rev-vdW-DF2 gives cubic ZrO2 [Fm-3m] a volume of 11.0 Å³ per atom. When it is measured, the volume is 10.99 Å³/atom (diffraction).